Calculated properties

Q: What does v2-sregTM give for Ta2CrFe [P4/mmm]?
A: The DOS near E_F (about ±0.4 eV) is 0.699 states/eV per atom, the spin polarisation in the vicinity of the Fermi level is 28.53 % and the max. atomic spin moment m_s is 0.776 μ_B.

Q: What does LDA give for A15 iron?
A: The DOS near E_F (about ±0.2 eV) is 1.755 states/eV per atom, the spin polarisation in the vicinity of the Fermi level is 41.91 % and the max. atomic spin moment m_s is 1.891 μ_B.
Measurements on Fe (γ (fcc), Fm-3m) find an ordered moment of 0.7 μB (for Fe, approximate, metastable γ-Fe at low temperature).

Task: estimate the LDA result for NbCo2Si [Fm-3m].
Answer: heat of formation -0.4 eV/atom

Task: estimate the PBEsol+DMFT result for ordered NiS0.5Se0.5 [P42/mcm].
Answer: largest screened d-shell local moment in the paramagnetic phase 0.218 μ_B, largest equal-time local magnetic moment of any d shell 1.012 μ_B and QP mass enhancement 1.686

Task: estimate the LC-ωPBE result for BaCa3Ge4O12 [Pm] (under biaxial strain of -3.6% in the (100) plane).
Answer: computed lowest direct band-gap energy E_dir 9.174 eV

Task: estimate the r2SCAN result for CsIO3 [R3m].
Answer: volume 20 Å³ per atom
In the lab, it shows a volume of 20.37 Å³/atom (296 K, diffraction).

Q: What does rev-vdW-DF2 give for MnAsS4 [C2/m] (spin spiral with a rotation angle of 120°)?
A: The mean distance to the closest neighbouring atom is 2.328 Å.

Q: What does HSE06 give for NdRu2AsP [I4mm]?
A: The DOS near E_F (about ±0.2 eV) is 0.864 states/eV per atom, the spin polarisation in the vicinity of the Fermi level is 64.36 % and the max. atomic spin moment m_s is 3.431 μ_B.

Q: What does TM give for PtPdSi2 [R3m]?
A: The DOS near E_F (about ±0.2 eV) is 0.472 states/eV per atom, the average v_F is 4.213 10⁵ m/s and the energy relative to the Fm-3m phase is -13.29 meV/atom.

Q: What does PBEsol give for indium monosulfide [Pnnm] (remark: doubtful: it relaxed to a cell whose proportions differ from the given one's by over 8%)?
A: The computed energy band gap is 0.8 eV.
When it is measured, the band gap is 1.9 eV (single crystal, 300 K, optical measurements).

Q: What does PBEsol give for BaCuGa3 [I4mm] (+2.4% biaxial strain in the (001) plane)?
A: The volume is 21 Å³ per atom.

Task: estimate the PET-MAD-S 1.6 (machine-learned potential) result for La4ZnAg2In [R-3m].
Answer: Hill shear modulus 12.69 GPa, modulus of elasticity (Hill average) 35.09 GPa, stiffness matrix element C11 71.90 GPa, stiffness matrix element C12 46.62 GPa, stiffness matrix element C13 33.36 GPa and stiffness matrix element C33 79.16 GPa

Task: estimate the LDA (VWN) result for EuNiGa6 [P4/mmm].
Answer: DOS near E_F (about ±0.2 eV) 0.385 states/eV per atom and max. atomic spin moment m_s 6.663 μ_B

Q: What does r2SCAN give for La2Cu2AlInGa4 [Pmm2] (using the La2Au2AlInGa4 cell parameters)?
A: The DOS near E_F (about ±0.2 eV) is 0.295 states/eV per atom, the Hill shear modulus is 40.93 GPa, the modulus of elasticity (Hill average) is 99.87 GPa, the ν (Hill average) is 0.220, the isotropic aggregate V_P is 4.212 km s⁻¹ and the polycrystalline transverse sound velocity is 2.524 km s⁻¹.

Q: What does DD-RSH-CAM give for KC2N2I [C2/m] (+1% uniaxial strain along [010])?
A: The computed energy band gap is 7.9 eV.

Q: What does PBEsol give for HgGa6Al [P4/mmm] (under 10 GPa pressure) (remark: doubtful)?
A: The DOS near E_F (about ±0.2 eV) is 0.306 states/eV per atom.